DFT results

LaYO₃ [R3̄c]
functional: PW91
cell volume per atom: 15.7 Å³/atom

bcc Ta
functional: AM05
cell volume per atom: 17.6 Å³/atom
observed: volume 18.01 Å³/atom (diffraction)

CsLaZr₂O₆ [Amm2], uniaxial strain ε = -3% along [010]
functional: r²SCAN
cell volume per atom: 14.5 Å³/atom

Lu₂TaNbO₈ [Immm], uniaxial strain ε = +2.4% along [001]
functional: PBEsol
cell volume per atom: 13.0 Å³/atom